Calculations on the (010) surface of ZrPdGe (P21/m, no. 11) (slab thickness = 3.9 Å) with r2SCAN yield a computed smallest direct gap of 0.213 eV.
With HISS+SOC, we obtain for an atomically thin sheet of Mg2SeI2 (P-3m1, no. 164) (thickness of 2 layers) a computed smallest direct gap of 4.086 eV.
With r2SCAN, we obtain for the (0001) surface of AcAt3 (P63/m) (7.4 Å film) a computed smallest direct gap of 2.619 eV.
Calculations on CdZn2S3 (Imm2, no. 44) with HISS yield a computed smallest direct gap of 3.235 eV.
Calculations on CaSb2F12 (P-1) with r2SCAN+D3(BJ) yield a computed smallest direct gap of 6.001 eV.
With rMS-RPBEl, we obtain for the (11-20) surface of KLi2LuSb2 (P-3m1, no. 164) (slab thickness = 4.6 Å) a computed smallest direct gap of 1.282 eV.
Calculations on the (010) surface of TiSi3C4 (Cm, no. 8) (slab thickness = 6.3 Å) with HSEsol yield a computed smallest direct gap of 2.078 eV.
With HSE06+D3, we obtain for an atomically thin sheet of InSbSTe2 (Pm, no. 6) (1-layer slab) a computed smallest direct gap of 1.351 eV.
With HISS+SOC, we obtain for CsTlTe (P3m1, no. 156) a computed smallest direct gap of 1.880 eV.
Calculations on the (100) surface of Ba2PbF6 (Immm, no. 71) (slab thickness = 4.3 Å) with HISS yield a computed smallest direct gap of 6.963 eV.
Calculations on the (110) surface of cubic HgF2 (slab thickness = 3.9 Å) with r2SCAN+SOC yield a computed smallest direct gap of 1.873 eV.
With HSE06, we obtain for the (11-20) surface of Cd4ZnS4Se (R3m) (4.1 Å film) a computed smallest direct gap of 3.100 eV.
With BEEF-vdW, we obtain for PbSnPo2 (R-3m) (remark: doubtful: the gap is so narrow that the bands may be crossed or inverted) a computed smallest direct gap of 0.060 eV.
Calculations on the (101) surface of ScAlN2 (P4/nmm, no. 129) (slab thickness = 11.5 Å) with HSEsol yield a computed smallest direct gap of 0.945 eV.
With HSE06, we obtain for Mg2SSe (Pmmn, no. 59) a computed smallest direct gap of 2.928 eV.
With HSE06, we obtain for the (100) surface of α-V2O5 (Pmmn) (5.3 Å film) a computed smallest direct gap of 4.395 eV. In the lab, bulk V2O5 (Pmmn) shows a smallest direct gap of 2.3 eV (powder, diffuse reflectance).
With r2SCAN, we obtain for the (11-20) surface of SrRhO6I (P312, no. 149) (slab thickness = 5.2 Å) a computed smallest direct gap of 1.101 eV.
Calculations on the (010) surface of SrMg2O3 (Immm) (8.3 Å film) with HISS+SOC yield a computed smallest direct gap of 4.711 eV.
Calculations on Y3CuO6 (P-1) with HISS yield a computed smallest direct gap of 3.212 eV.
With HSE06, we obtain for the (11-20) surface of RbCaCl3 (R3c, no. 161) (slab thickness = 3.8 Å) a computed smallest direct gap of 5.751 eV.
With HSE06, we obtain for a sheet of CaSn2Br6 (C2/m) (2 layers) a computed smallest direct gap of 3.366 eV.
With LDA, we obtain for an atomically thin sheet of PbBi2S4 (R-3m, no. 166) (1-layer slab) a computed smallest direct gap of 1.269 eV.
With HSE06, we obtain for the (100) surface of Mg2CdZnSe4 (I-42m, no. 121) (slab thickness = 8.9 Å) a computed smallest direct gap of 1.216 eV.
Calculations on SrScCuTe3 (P21/m, no. 11) with PBEsol (remark: doubtful: the gap is so narrow that the bands may be crossed or inverted) yield a computed smallest direct gap of 0.105 eV.
With HSE06, we obtain for the (100) surface of Pb5SSe4 (I4/m, no. 87) (slab thickness = 9.6 Å) a computed smallest direct gap of 1.536 eV.
With HISS, we obtain for the (100) surface of AlB2N2P (I-4m2, no. 119) (slab thickness = 7.4 Å) a computed smallest direct gap of 2.053 eV.
With r2SCAN, we obtain for the (010) surface of BaCaHgBi2 (Cmc21) (9.3 Å film) a computed smallest direct gap of 0.295 eV.
Calculations on the (100) surface of MgZnO2 (P4/nmm) (6.0 Å film) with r2SCAN+rVV10 yield a computed smallest direct gap of 1.296 eV. Measurements on MgZnO2 (alloy, P63mc) find a band gap of 4.5 eV (film).
Calculations on a sheet of Bi2SSe2 (R3m) (3 layers) with r2SCAN+D3(BJ) yield a computed smallest direct gap of 0.519 eV.
With HSE06, we obtain for the (11-20) surface of Cd2HgZn2Se5 (R3m, no. 160) (slab thickness = 8.3 Å) a computed smallest direct gap of 2.119 eV.
Calculations on the (100) surface of Ga5NP4 (Imm2) (3.7 Å film) with HSE06@PBE yield a computed smallest direct gap of 3.018 eV.
Calculations on the (100) surface of Sr3AsBi (Pmmn, no. 59) (slab thickness = 4.8 Å) with r2SCAN yield a computed smallest direct gap of 0.258 eV.